Computed values

MACE-MPA-0 (machine-learned potential) run on InPtSi (Pnma, orthorhombic) finished: shear modulus (Hill average) = 16.87 GPa, Young's modulus (Hill average) = 48.11 GPa, Poisson's ratio (Hill average) = 0.426, longitudinal speed of sound in a polycrystal = 3.549 km/s, transverse speed of sound in a polycrystal = 1.276 km/s, elastic Debye temperature = 164.5 K
MACE-MPA-0 (machine-learned potential) run on Ti₂ScN (R3̄m, rhombohedral), on the lattice of Ti2GaN finished: shear modulus (Hill average) = 58.95 GPa, Young's modulus (Hill average) = 162.6 GPa, elastic constant C11 = 384.9 GPa, elastic constant C12 = 135.0 GPa, elastic constant C13 = 169.0 GPa, elastic constant C33 = 305.2 GPa
MACE-MPA-0 (machine-learned potential) run on InGa₂NAs₂ (Imm2, orthorhombic) finished: shear modulus (Hill average) = 27.92 GPa, Young's modulus (Hill average) = 74.23 GPa, Poisson's ratio (Hill average) = 0.329, Vickers hardness (empirical estimate) = 4.216 GPa, longitudinal speed of sound in a polycrystal = 4.422 km/s, transverse speed of sound in a polycrystal = 2.230 km/s
MACE-MPA-0 (machine-learned potential) run on CoPt₂Ni₃GeSi₅ (Pmm2, orthorhombic) finished: shear modulus (Hill average) = 58.13 GPa, Young's modulus (Hill average) = 157.1 GPa, Poisson's ratio (Hill average) = 0.351
r²SCAN run on Li₂Nb₂SeTe₃ (P3m1, trigonal), at 4 GPa finished: shear modulus (Hill average) = 47.21 GPa, Young's modulus (Hill average) = 117.2 GPa, elastic constant C11 = 147.0 GPa, elastic constant C12 = 42.84 GPa, elastic constant C13 = 47.81 GPa
SevenNet-0 (machine-learned potential) run on Tb₃Ga₅O₁₂ (Ia3̄d, cubic) finished: shear modulus (Hill average) = 74.25 GPa, Young's modulus (Hill average) = 192.1 GPa, elastic constant C11 = 248.0 GPa, elastic constant C12 = 108.4 GPa, elastic constant C44 = 77.40 GPa, Poisson's ratio (Hill average) = 0.293 [observed: C44 96.7 GPa (single crystal, 1.4 K, ultrasound velocity)]
PET-OMAD-S (machine-learned potential) run on In₅AlN₄P₂ (R3, rhombohedral) finished: shear modulus (Hill average) = 42.19 GPa, Young's modulus (Hill average) = 111.0 GPa, elastic constant C11 = 154.8 GPa, elastic constant C12 = 72.43 GPa, elastic constant C13 = 62.61 GPa, elastic constant C33 = 200.4 GPa
SevenNet-l3i5 (machine-learned potential) run on Cd₃SnSi₂O₈ (C2/m, monoclinic) finished: shear modulus (Hill average) = 13.34 GPa, Young's modulus (Hill average) = 36.99 GPa, Poisson's ratio (Hill average) = 0.386, longitudinal speed of sound in a polycrystal = 3.770 km/s, transverse speed of sound in a polycrystal = 1.624 km/s, elastic Debye temperature = 221.5 K
SevenNet-l3i5 (machine-learned potential) run on BeCd4Se3Te2 (Imm2) finished: shear modulus (Hill average) = 14.77 GPa, Young's modulus (Hill average) = 39.75 GPa, Poisson's ratio (Hill average) = 0.345, longitudinal speed of sound in a polycrystal = 3.422 km/s, transverse speed of sound in a polycrystal = 1.664 km/s, elastic Debye temperature = 179.9 K
SevenNet-0 (machine-learned potential) run on Y₂AsP (P4/mmm, tetragonal) finished: shear modulus (Hill average) = 37.88 GPa, Young's modulus (Hill average) = 97.78 GPa, elastic constant C11 = 125.9 GPa, elastic constant C12 = 71.41 GPa, elastic constant C13 = 36.64 GPa, elastic constant C33 = 160.1 GPa
AM05 run on Rb2SiH5F (I4mm) finished: shear modulus (Hill average) = 9.34 GPa, Young's modulus (Hill average) = 23.67 GPa, elastic constant C11 = 33.81 GPa, elastic constant C12 = 10.42 GPa, elastic constant C13 = 9.77 GPa
MACE-MPA-0 (machine-learned potential) run on Ta₅W₂ (C2/m, monoclinic) finished: shear modulus (Hill average) = 71.46 GPa, Young's modulus (Hill average) = 195.9 GPa, Poisson's ratio (Hill average) = 0.371, longitudinal speed of sound in a polycrystal = 4.494 km/s, transverse speed of sound in a polycrystal = 2.038 km/s, elastic Debye temperature = 263.2 K
PET-OMat-S (machine-learned potential) run on In₄HgTe₃ (P2/c, monoclinic) finished: shear modulus (Hill average) = 7.43 GPa, Young's modulus (Hill average) = 20.51 GPa, Poisson's ratio (Hill average) = 0.379, longitudinal speed of sound in a polycrystal = 2.348 km/s, transverse speed of sound in a polycrystal = 1.036 km/s, elastic Debye temperature = 110.5 K
r²SCAN run on NbAs₂ (niobium diarsenide) (C2/m, monoclinic), started as C2/m finished: shear modulus (Hill average) = 97.13 GPa, Young's modulus (Hill average) = 235.0 GPa, Poisson's ratio (Hill average) = 0.210, longitudinal speed of sound in a polycrystal = 5.985 km/s, transverse speed of sound in a polycrystal = 3.626 km/s, elastic Debye temperature = 453.7 K
MACE-MPA-0 (machine-learned potential) run on TiMn₂Ga (P4/mmm, tetragonal) finished: shear modulus (Hill average) = 60.55 GPa, Young's modulus (Hill average) = 155.5 GPa, elastic constant C11 = 228.1 GPa, elastic constant C12 = 81.66 GPa, elastic constant C13 = 103.8 GPa, elastic constant C33 = 114.2 GPa
PET-OMat-S (machine-learned potential) run on Cu₃Ag (Pmmn, orthorhombic) finished: shear modulus (Hill average) = 29.19 GPa, Young's modulus (Hill average) = 81.19 GPa, Poisson's ratio (Hill average) = 0.391, longitudinal speed of sound in a polycrystal = 4.182 km/s, transverse speed of sound in a polycrystal = 1.773 km/s, elastic Debye temperature = 251.6 K